First-principles data

At the GGA-PBEsol level, ThOSe [P4/nmm] shows an atomic volume of 18.6 Å^3/atom. Experimentally, it has a volume of 19.10 Å³/atom (diffraction). At the GGA-PBEsol level, TaLiO3 [Cmcm] shows an atomic volume of 13.9 Å^3/atom. Measurements on TaLiO3 (R3c) find a volume of 10.56 Å³/atom (diffraction). According to PET-OMat-S+D3(BJ) (machine-learned potential), Hf4CP4 [I4/mmm] has an atomic volume of 23.1 Å^3/atom. According to GGA-PBE, ZnHgS2 [R3m] has an atomic volume of 23.4 Å^3/atom. At the PET-MAD-S 1.6+D3(BJ) (machine-learned potential) level, W3S5Te [Cm] shows an atomic volume of 19.4 Å^3/atom. At the MEAM (force field) level, body-centered cubic Mg shows an atomic volume of 22.8 Å^3/atom. As measured, Mg (P63/mmc) has a volume of 23.24 Å³/atom (diffraction). According to SevenNet-0 (machine-learned potential), HgCdSeTe [R3m] has an atomic volume of 33.4 Å^3/atom. At the PET-OMAD-S (machine-learned potential) level, rock-salt InN shows an atomic volume of 12.6 Å^3/atom. In experiments on InN (P63mc), the volume is 15.39 Å³/atom (diffraction). At the PET-MAD-S 1.6 (machine-learned potential) level, LiGeSi [R3m] shows an atomic volume of 19.4 Å^3/atom. At the SevenNet-0 (machine-learned potential) level, CdMg3O4 [P3m1] shows an atomic volume of 13.4 Å^3/atom. At the MACE-MPA-0 (machine-learned potential) level, B2PN [Cm] shows an atomic volume of 9.0 Å^3/atom. At the PET-OMat-S+D3(BJ) (machine-learned potential) level, Sn2Mg3SiN6 [P31m] shows an atomic volume of 12.8 Å^3/atom.